DFT results

| compound | symmetry | system | functional | remark | result | expt. |
|---|---|---|---|---|---|---|
| Mo₂Ti₃Si₃C₈ | P3m1 | - | DFT-PBEsol | - | softest optical mode frequency at q = 0 (negative if unstable) 14.46 cm-1 | - |
| scandium oxide (Sc₆O) | P3̄1m | under an applied pressure of 1.5 GPa | DFT-r2SCAN | - | softest optical mode frequency at q = 0 (negative if unstable) 153.3 cm-1 | - |
| calcium aluminum telluride (CaAl₂Te₄) | P4/nbm | - | WC | doubtful | electron band mass 0.24 m0 | - |
| lanthanum platinum silicide (LaPtSi₃) | I4mm | - | r²SCAN+SOC | - | density of electronic states g(E) within roughly 0.2 eV on either side of the Fermi level 0.266 states/eV per atom | - |
| niobium tantalum carbide (NbTaC) | P2₁/m | - | DFT-HSE06 | - | density of electronic states g(E) within roughly 0.2 eV on either side of the Fermi level 0.227 states/eV per atom | - |
| Heusler NbCo2Al | Fm-3m | +0.8% biaxial strain in the (001) plane | DFT-r2SCAN | - | density of electronic states g(E) within roughly 0.2 eV on either side of the Fermi level 0.212 states/eV per atom; mean Fermi velocity ⟨vF⟩ 4.514 10⁵ m/s; spin polarization near the Fermi level 99.97 %; maximum spin magnetic moment on a single atom 1.194 μ_B; energy relative to the unstrained structure 1.663 meV/atom; average in-plane stress (tensile positive) 2.551 GPa | unstrained NbCo2Al (Fm-3m): ordered moment = 0.67 μB (for Co) |
| TiSi2-type titanium digermanide | - | ε_biax = +0.5% in the (001) plane | PET-MAD-S 1.6 (machine-learned potential) | without LO-TO splitting | ω_max(Γ) 309 cm-1 | - |
| In2GaAl2Sb5 | Imm2 | - | PET-OMat-S (machine-learned potential) | without LO-TO splitting | ω_max(Γ) 296 cm-1 | - |
| NbNi4Al5 | P4/mmm | - | SCAN | - | density of electronic states g(E) within roughly 0.2 eV on either side of the Fermi level 0.371 states/eV per atom | - |
| Sn₂Pb₂Se₂TeS | Cm | - | DFT-PBEsol | - | atomic volume 27.8 Å3/atom | - |
| Ta₃W₆NbCo₂ intermetallic | Immm | - | PET-OMat-S (machine-learned potential) | - | atomic volume 16.0 Å3/atom | - |
| huanzalaite (magnesium tungsten oxide) | - | - | r²SCANh | - | calculated minimum vertical band gap 4.772 eV | band gap = 4.06 eV (wolframite, direct, optical absorption) |
| Ba₃NAs | P6₃/mmc | - | DFT-PBEsol | without LO-TO splitting | ω_max(Γ) 461 cm-1 | - |
| calcium thorium sulfide (Ca₂ThS₄) | Cmmm | - | DFT-r2SCAN | - | total (electronic + ionic) dielectric constant 11.1 | - |
| Sc2AuZn | P4/mmm | - | DFT-HSE06 | - | atomic volume 19.1 Å3/atom | - |
| Rb3NbSe4 | I-43m | - | PET-OMat-S (machine-learned potential) | doubtful: the cell is unstable against strain in DFT | elastic constant C11 30.04 GPa; elastic constant C12 3.07 GPa; elastic constant C44 -1.77 GPa | - |
| strontium lanthanum ruthenium oxide (Sr₂LaRuO₆) | R3̄ | - | GAM | not the ground state | atomic volume 15.4 Å3/atom | - |
| BaGeAs₂O₈ | C2/m | - | r²SCAN+D3(BJ) | - | softest optical mode frequency at q = 0 (negative if unstable) 71.02 cm-1; mean high-frequency relative permittivity 3.133; direction-averaged n(0) 1.770 | - |
| Zn₃MgSSe₃ | P3m1 | - | optB88-vdW | - | ΔEf -0.92 eV per atom | - |
| VFe₃ intermetallic | Pm3̄m | - | DFT-r2SCAN | doubtful | mass per unit volume 7.571 g/cc; average nearest-neighbor distance ⟨dNN⟩ 2.568 Å; cell length a 3.632 Å; average nearest-neighbor distance at the 12-coordinate Fe site 2.568 Å | - |
| antiperovskite InTi₃C | Pm3̄m | - | DFT-r2SCAN | - | atomic volume 15.2 Å3/atom | - |
| Nb₃IrPd₂ intermetallic | P4/mmm | - | PET-OMat-S (machine-learned potential) | - | elastic constant C44 110.9 GPa; isotropic Poisson ratio (VRH) 0.309; longitudinal wave velocity of the polycrystalline aggregate 5.191 km s⁻¹; transverse sound velocity vt of the polycrystalline aggregate 2.730 km s⁻¹; elastic-constant Debye temperature TD 357.7 K | - |
| Hf₂Nb₃Pt intermetallic | R3̄m | - | DFT-r2SCAN | - | mass per unit volume 12.08 g/cc; average nearest-neighbor distance ⟨dNN⟩ 2.846 Å; cell length a 5.354 Å; lattice parameter c 13.80 Å; average nearest-neighbor distance at the 6-coordinate Nb site 2.708 Å | - |
| iron ruthenium rhodium germanide (FeRuRhGe) | F4̄3m | - | DFT-r2SCAN | - | density of electronic states g(E) within roughly 0.2 eV on either side of the Fermi level 0.530 states/eV per atom; mean Fermi velocity ⟨vF⟩ 2.727 10⁵ m/s; spin polarization near the Fermi level -45.31 %; maximum spin magnetic moment on a single atom 3.295 μ_B | - |